Simulation summary

Compound & Symmetry & Case & Method & Remark & Result & lab value \\
\hline
ZrAg5 (110) & P4/mmm & t_film = 4.1 Å & DFT-r2SCAN & doubtful & DOS near EF (about ±0.2 eV) 0.805 states/eV per atom & - \\
InAlPSb & P222_1 & As at the Sb position, site fraction 1/8 & HISS & - & calculated width of the largest electronic gap close to EF 1.258 eV; calculated HOMO-LUMO gap 1.258 eV & - \\
Ni6InSb & P-6m2 & neutral In-on-Ni antisite (site 2 of 2), 24-atom cell & r²SCAN+rVV10 & - & DOS near EF (about ±0.4 eV) 0.687 states/eV per atom & - \\
Sc2TiGa9 & P4/mmm & - & DFT-PBEsol & - & DOS near EF (about ±0.4 eV) 0.399 states/eV per atom & - \\
Sr3Cu2Ga7 & C2/m & Zn at the Cu position, site fraction 1/6 & DFT-r2SCAN & - & a-axis lattice constant 9.841 Å; b-axis length 5.680 Å; lattice parameter c 9.280 Å; average distance from the impurity site to the 6 nearest atoms 2.638 Å; change in average atomic volume 0.574 % & - \\
BaMg6Ga4 & P-6m2 & neutral Ga vacancy (9-fold site), 33-atom cell, μi = μi(pure element) & MS1 & doubtful: it includes the strain energy of another functional's geometry & formation enthalpy 1.4 eV & - \\
InSb (110) & P4_2/mnm & t_film = 8.4 Å & DFT (LDA) & doubtful: it includes the strain energy of another functional's geometry & γ_surf 0.9 J/m2 & - \\
FePt4Zn & P4/mmm & (110) surface, 7.7 Å film & DFT-r2SCAN & doubtful: it includes the strain energy of another functional's geometry & γ_surf 2.0 J/m2 & - \\
Zr2PdPt3Si4 & C222 & - & DFT-r2SCAN & - & DOS near EF (about ±0.4 eV) 0.520 states/eV per atom; energy relative to the composition-weighted average of ZrPt2Si2 and ZrPd2Si2 in their I4/mmm forms -7.352 meV/atom & - \\
CaZr4Zn5 (110) & P4/mmm & t_film = 9.5 Å & vdW-DF-C09 & - & WF 3.2 eV & - \\
CaRuCoSi2 & I-4m2 & - & DFT-PBEsol & - & DOS near EF (about ±0.4 eV) 0.515 states/eV per atom & - \\
CaAlSiN3 & P2_1 & - & DFT-HSE06 & - & calculated width of the largest electronic gap close to EF 4.747 eV; calculated HOMO-LUMO gap 4.747 eV & CaAlSiN3 (alloy, Cmc21): band gap 5.0 eV \\
AuAg2SiSe4 & I-42m & - & DFT-HSE06 & - & calculated E_gap 0.0 eV & - \\
NaAg2Cl3 & I4/mmm & - & DFT-HSE06 & - & volume per atom 22 Å3/atom & - \\
LuAg4 (110) & I4/m & t_film = 9.4 Å & DFT-HSE06 & - & DOS near EF (about ±0.2 eV) 0.329 states/eV per atom & - \\
InGa2B2P5 & R3m & (11-20) surface, 3.6 Å film & DFT (LDA) & - & ionization energy 5.7 eV & - \\
Sc6AsP2Sb3 & C2/m & - & DFT (LDA) & - & DOS near EF (about ±0.4 eV) 0.259 states/eV per atom & - \\
delafossite LaCuO2 & - & - & TASK & - & optical absorption threshold at 10 per micron 3.695 eV; spectral reflectance at 589 nm 12.34 %; real part of the complex refractive index at 589 nm 2.083; extinction coefficient κ (λ = 589 nm) 0.000; real part of the complex refractive index at 193 nm 1.966; extinction coefficient κ (λ = 193 nm) 0.406 & - \\
Ge5Si & P2_1 & - & PET-OMAD-S (machine-learned potential) & - & polycrystalline shear modulus in the Voigt-Reuss-Hill approximation 35.71 GPa; Young's modulus (Voigt–Reuss–Hill average) 88.88 GPa; Poisson's ratio from the Hill-averaged bulk and shear moduli 0.244; Vickers hardness HV from an empirical formula 5.393 GPa; speed of sound (longitudinal, polycrystalline) 4.382 km/s; transverse elastic wave velocity in the polycrystal 2.549 km/s & - \\
RbCl & R3m & Ba at the Rb position (site 1 of 2), site fraction 1/14 & DFT-HSE06 & - & calculated width of the largest electronic gap close to EF 5.647 eV; largest on-site spin moment 0.010 Bohr magnetons & undoped RbCl (rocksalt, Fm-3m): band gap 8.2 eV (80 K, direct, Γ15(3/2)-Γ1 interband threshold, optical absorption) \\
Ca4GeTe4S & I4 & - & DFT-PBEsol & - & volume per atom 29 Å3/atom & - \\
TiAuGa2 & P4/mmm & - & DFT-PBEsol & - & volume per atom 16 Å3/atom & - \\
CoAgCu4 (110) & P4mm & t_film = 3.7 Å & DFT-r2SCAN & - & WF 4.6 eV & - \\
BaAl2Ti2O8 (10-11) & P-3 & t_film = 4.1 Å & DFT-HSE06 & - & EA 1.9 eV & - \\
Ni4Cu3Al & I4/mmm & - & EAM (force field) & doubtful: it relaxed to a cell whose proportions differ from the given one's by over 8% & polycrystalline shear modulus in the Voigt-Reuss-Hill approximation 52.31 GPa; Young's modulus (Voigt–Reuss–Hill average) 135.4 GPa; single-crystal elastic constant C11 152.9 GPa; single-crystal elastic constant C12 93.20 GPa; single-crystal elastic constant C13 89.64 GPa; single-crystal elastic constant C33 139.6 GPa & - \\
Cu2SiSe3 & Imm2 & - & DFT-PBEsol & - & DOS near EF (about ±0.2 eV) 0.106 states/eV per atom; polycrystalline shear modulus in the Voigt-Reuss-Hill approximation 30.08 GPa; Young's modulus (Voigt–Reuss–Hill average) 79.66 GPa; Poisson's ratio from the Hill-averaged bulk and shear moduli 0.324; speed of sound (longitudinal, polycrystalline) 4.654 km/s; transverse elastic wave velocity in the polycrystal 2.373 km/s & - \\
BaAu2Sn2 (100) & P4/nmm & t_film = 4.8 Å & DFT-r2SCAN & - & γ_surf 0.6 J/m2 & - \\
CuAlSTe (010) & Cc & t_film = 7.9 Å & DFT-HSE06 & - & EA 3.5 eV & - \\
TaW3S8 & Imm2 & neutral W vacancy (site 2 of 2), 24-atom cell, from the pure elements & SevenNet-l3i5 (machine-learned potential) & doubtful: it includes the strain energy of another functional's geometry & formation enthalpy 4.4 eV & - \\
La5Ag4 & C2/m & (010) surface, 4.0 Å film & DFT-PBEsol & - & WF 2.8 eV & - \\
FrInO2 & I-42d & (110) surface, 6.7 Å film & HISS & - & ionization energy 5.7 eV & - \\
In2TeS4 (100) & I4/m & t_film = 10.9 Å & WC & - & calculated smallest valence-to-conduction band gap at the same k-point 1.492 eV & - \\